First-principles data

| Formula | Symmetry | System | Functional | Remark | ΔHf [eV per atom] | lab value |
|---|---|---|---|---|---|---|
| scheelite-type PWO | - | C2/c before relaxation | GGA-PBEsol | - | -1.95 | formation enthalpy -1121 kJ/mol, or -1.937 eV/atom (298 K, Kubaschewski's thermochemical tables) |
| Cd2Hg2SSe3 | P3m1 | - | PET-OMAD-S (machine-learned potential) | - | -0.39 | - |
| TiSn | P63/mmc | - | rVV10 | - | -0.04 | - |
| magnesium metagermanate | Pmma | - | r²SCAN+D3(BJ) | - | -2.35 | MgGeO3 (phase not stated): formation enthalpy -1208.3 kJ/mol (298 K) |
| Ta2VIr3Rh3Zn3 | Imm2 | - | r²SCAN+D3(BJ) | - | -0.61 | - |
| Hf3GaN2 | Immm | - | r²SCAN+SOC | doubtful: it includes the strain energy of another functional's geometry | -1.10 | - |
| Sc2InAuO6 | P-1 | - | r²SCAN | - | -2.42 | - |
| SrCa2PbTeSe3 | Pm | - | vdW-DF3-opt1 | - | -1.63 | - |
| Sn5Ge3Si2 | Cm | - | optB86b-vdW | doubtful: it includes the strain energy of another functional's geometry | 0.08 | - |
| Sc4NS3 | Cmmm | - | r²SCAN | - | -2.10 | - |
| Ca3Bi2 | P-3m1 | - | HSE | doubtful: it relaxed to a cell whose proportions differ from the given one's by over 8% | -0.98 | formation enthalpy -448 kJ/mol (La2O3 type (D5_2), 298 K) |
| MgCdSi2Sb2P2 | C2 | - | r²SCAN+rVV10 | - | -0.15 | - |